First-principles data

- tetragonal Au1 Cl6 Cs2 Na1 (I4/mmm), (110) plane strained biaxially by +1.2%: PBE+D3(BJ) (remark: doubtful) directional harmonic mean hole mass ⟨1/mh*⟩⁻¹ 2.214 m_0
- InGa7P8 (P3m1), +2% biaxial strain in the (0001) plane: DFT (LDA) average volume per atom 20.9 Å3/atom
- monoclinic Nb1 Pd1 Si2 (P21/m), P = 6 GPa: DFT-PBEsol near-Fermi-level density of states (DOS, window half-width ≈ 0.2 eV) 0.388 states/eV per atom
- orthorhombic Al1 B3 N4 (Imm2), P = 4.5 GPa: r2SCAN+D3(BJ) a 2.620 Å, b lattice parameter 11.74 Å, unit-cell edge length c 4.680 Å, calculated density 2.663 g/cm^3, average nearest-neighbor distance ⟨dNN⟩ 1.490 Å, minimum first-shell distance around Al 1.650 Å
- rhombohedral Al1 Ga1 In2 Se6 (R3): SevenNet-0 (machine-learned potential) formation energy per atom -0.50 eV/atom
- monoclinic Ge1 Si3 (P2/m), uniaxially strained by -0.5% along [100]: Tersoff (force field) lowest Γ-point phonon frequency excluding acoustic modes (imaginary reported as negative) 134.0 cm^-1
- rhombohedral Al1 O3 Y1 (R32): DFT-PBEsol computed lowest direct bandgap 4.256 eV
- rhombohedral Al1 Au1 C2 O6 (R-3): BLYP formation energy per atom -1.50 eV/atom
- hexagonal Cd1 S1 (P63mc): PET-MAD-S 1.6 (machine-learned potential) formation energy per atom -0.83 eV/atom [experiment: Cd1 S1 (hexagonal, P63mc): formation enthalpy = -149.4 kJ/mol, or -0.7742 eV/atom (298 K)]
- MoRu3 (P-6m2): DFT-PBEsol near-Fermi-level density of states (DOS, window half-width ≈ 0.2 eV) 0.939 states/eV per atom, mean magnitude of the group velocity on the Fermi surface 4.806 10⁵ m/s
- monoclinic Mg1 O2 Zn1 (Pm), (001) biaxial strain, ε∥ = -2.25%, ε⊥ = 0: DFT (LDA) me* 0.27 m_0
- hexagonal In1 Lu1 Pd1 (P-62m), (0001) plane strained biaxially by -2%: DFT (r2SCAN) (remark: doubtful) total energy per atom referenced to zero strain 8.203 meV atom⁻¹
- B2 HfRu: r2SCAN+rVV10 formation energy per atom -0.90 eV/atom [experiment: formation enthalpy = -184 kJ/mol (by calorimetry)]
- monoclinic Ga2 In2 P3 Sb1 (Pm): SevenNet-0 (machine-learned potential) average volume per atom 25.3 Å3/atom
- monoclinic O6 Si2 Sn1 (C2), (001) plane strained biaxially by -1.5%: DFT-PBEsol average volume per atom 13.8 Å3/atom
- monoclinic Ge8 S1 Se7 (Cm), -2.25% [010] uniaxial strain, lateral dimensions fixed: rev-vdW-DF2 (remark: doubtful) directional harmonic mean hole mass ⟨1/mh*⟩⁻¹ 0.364 m_0
- NbW2Mo (C2/m), C2/m order with 67% unlike pairs: PET-OMAD-S (machine-learned potential) incompressibility 251 GPa
- orthorhombic Hf3 Zr1 (Pmm2), (010) plane strained biaxially by -2.4%: DFT-PBEsol lowest Γ-point phonon frequency excluding acoustic modes (imaginary reported as negative) 60.46 cm^-1
- monoclinic Ge2 Pd1 Pt3 Si2 (Pm): SevenNet-l3i5 (machine-learned potential) (remark: without LO-TO splitting) highest Γ-point phonon frequency 360 cm^-1
- Zr5CN4 (C2/m): DFT-PBEsol a 10.74 Å, b lattice parameter 3.238 Å, unit-cell edge length c 7.934 Å, calculated density 7.250 g/cm^3, average nearest-neighbor distance ⟨dNN⟩ 2.272 Å, β (conventional cell) 119.5 °
- α-Tl: DFT-PBEsol bulk resistivity × MFP, c direction 8.677 10⁻¹⁶ Ω m²
- orthorhombic Pt2 Si3 W1 (Pmc21): DFT-PBEsol near-Fermi-level density of states (DOS, window half-width ≈ 0.4 eV) 0.201 states/eV per atom
- rhombohedral Al1 In1 Se3 (R32): DFT (LDA) average volume per atom 22.5 Å3/atom
- rhombohedral Al1 Ga2 In1 Se6 (R3): DFT-PBEsol (remark: doubtful) near-Fermi-level density of states (DOS, window half-width ≈ 0.2 eV) 0.019 states/eV per atom